Sr2CoFeO6 (I4/mmm) was studied in r2SCAN+U, where its magnetization M equals 0.70 Bohr magnetons per atom. In experiments on SrFe0.5Co0.5O3 (alloy, Pm-3m), the saturation moment per atom is 0.6 μB.